Calculated properties

crystal  space group  system  theory  atomic volume [Å3/atom]  lab value
cubic LiPd$_2$Sn  Fm$\bar{3}$m  -  HSE06  15.5  volume = 15.36 Å³/atom (diffraction)
trigonal KScTe$_2$  P$\bar{3}$m1  -  r2SCAN  32.9  -
tetragonal BaGe$_3$Pd  I4mm  -  HSE06  21.7  -
monoclinic As$_3$Cd$_2$PSi$_2$  C2  -  HSE06  23.3  -
tetragonal BaGe$_2$MgPt  I$\bar{4}$m2  -  r2SCAN  22.2  -
cubic LaSn$_2$  Fd$\bar{3}$m  -  AM05  27.6  -
HP-Bi$_2$O$_3$  -  (10$\bar{1}$0)-plane biaxial strain: +1.6%  r2SCAN  16.5  unstrained Bi2O3 (P-421c): volume = 16.88 Å³/atom (diffraction)
tetragonal As$_4$Ga$_2$SiZn  I$\bar{4}$2m  (100)-plane biaxial strain: -1%  OFR2  21.6  -
monoclinic As$_8$Ca$_3$Ga$_4$Sr$_3$  C2  -  vdW-DF3-opt2  25.5  -
orthorhombic Ba$_2$CaS$_4$Sr  Cmmm  -  SevenNet-l3i5 (machine-learned potential)  30.1  -
Sn3Ge4C  P3m1  at 1.5 GPa  HSE06  23.4  -
orthorhombic Br$_5$CsMgRb$_2$  Immm  (100)-plane biaxial strain: -0.75%  PBEsol  35.6  -
TaGa2Co  F222  -  HSE06  14.2  -
rhombohedral Al$_4$Pt$_2$Ru  R$\bar{3}$m  +1% uniaxial strain parallel to [0001]  PET-OMAD-S (machine-learned potential)  15.0  -
tetragonal Al$_6$BGaN$_8$  P$\bar{4}$m2  (001)-plane biaxial strain: +2%  PBEsol  10.1  -
monoclinic As$_2$B$_3$BiGaSb  Cm  -  PBEsol  18.6  -
trigonal AgAlO$_2$  P3m1  -  PBEsol  10.6  AgAlO2 (P63/mmc): volume = 11.09 Å³/atom (diffraction)
Rb2AgRhH6  P-3m1  -4.5% biaxial strain in the (0001) plane  mBEEF  15.4  -
tetragonal Ge$_2$HfO$_8$Zr  I$\bar{4}$m2  (100)-plane biaxial strain: +1.5%  r2SCAN  11.9  -
monoclinic Ba$_2$Ca$_2$GeS$_8$Si  Pm  -  PBEsol  24.3  -
t-HfO$_2$  -  (001)-plane biaxial strain: -2.4%  PBEsol  10.4  unstrained HfO2 (P21/c): volume = 11.53 Å³/atom (diffraction)
α-quartz O$_2$Si  -  +1.5% uniaxial strain parallel to [0001]  GAM  13.2  unstrained O2Si (P3221): volume = 12.57 Å³/atom (diffraction)
PbCdSe2  P4/nmm  -  PET-MAD-S 1.6 (machine-learned potential)  26.5  -
orthorhombic AuIrTa  Imm2  -  r2SCAN  16.2  -